crystal	space group	measured	functional	remark	result
cubic LiTl₂AlF₆	Fm3̄m, #225	-	DFT-HSE06	-	theoretical least direct gap 5.45 eV
tetragonal Cs₂VF₅	P4/mmm, #123	-	r2SCAN+U	-	density 3.92 g/cm³; energy above competing phases -27 meV/atom
Mn2Co2N	P4/mmm	-	DFT-r2SCAN	-	formation energy -0.16 eV per atom
tetragonal Na₃CrO₄	I4̄2m, #121	-	r2SCAN+rVV10	-	volume 14.3 Å³ per atom
monoclinic Li₂Ta₃N₅	C2/m, #12	-	DFT-r2SCAN	-	net magnetic moment 0.00 μB per atom
epsilon-CoSi	-	density = 6.65 g/cm³ (cubic)	DFT-PBE	-	density 6.64 g/cm³; energy above competing phases -125 meV/atom; cohesive energy 5.39 eV/atom; states at Fermi level 0.17 per eV per atom
orthorhombic Tl₃PbInTe₃	Fmm2, #42	-	r2SCAN+rVV10	-	volume 32.0 Å³ per atom
tetragonal Mn₄NCl₅	I4̄, #82	-	r2SCAN+U+rVV10	-	volume 24.1 Å³ per atom
tetragonal Pr₂BeSb₄	P4̄m2, #115	-	r2SCAN+rVV10	4f levels left out	theoretical band gap once filled with Li 0.00 eV
trigonal CsAg₃Se₂	P3̄m1, #164	-	DFT-HSE06	-	theoretical band gap 2.94 eV
orthorhombic KAuO₂	Cmce, #64	-	DFT-r2SCAN	-	theoretical least direct gap 2.10 eV
cubic Rb₂HgNiF₆	Fm3̄m, #225	-	r2SCAN+U	-	net magnetic moment 0.00 μB per atom
PuAu2Si2	I4/mmm	volume = 18.42 Å³/atom (diffraction)	DFT-r2SCAN	-	volume 18.7 Å³ per atom
tetragonal HgThTe	P4/nmm, #129	-	r2SCAN+rVV10	-	formation energy -0.88 eV per atom
orthorhombic CoFeVO₄	Imma, #74	-	DFT-r2SCAN	the magnetic order is undecided	largest atomic moment 3.77 μB; magnetisation 0.00 T; size of the spin polarisation at Fermi level 100 %
Y3NiPd2Tl3	P-6	-	DFT-r2SCAN	-	volume 21.6 Å³ per atom
trigonal K₂SnF₆	P3̄m1, #164	-	DFT-r2SCAN	-	density 3.76 g/cm³; energy above competing phases -68 meV/atom; cohesive energy 4.13 eV/atom
double perovskite Cs₂TlAgBr₆	-	band gap = 0.95 eV	r2SCAN+rVV10	-	theoretical band gap 0.00 eV
cubic TlMoO₃	Fd3̄m, #227	-	DFT-r2SCAN	-	formation energy -1.72 eV per atom
monoclinic SrAlSbTe₄	P2₁, #4	-	DFT-r2SCAN	-	formation energy -0.73 eV per atom
orthorhombic RbSbTeO₆	Imma, #74	-	DFT-HSE06	-	theoretical band gap 2.81 eV
orthorhombic Na₂CdSe₂	Pbcn, #60	-	DFT-r2SCAN	-	net magnetic moment 0.00 μB per atom
Co3FeS4	P-42m	-	DFT-r2SCAN	-	density 4.18 g/cm³; energy above competing phases 91 meV/atom; cohesive energy 4.26 eV/atom; states at Fermi level 0.18 per eV per atom
Zn2VN3	Cmc21	-	r2SCAN+rVV10	-	formation energy -0.64 eV per atom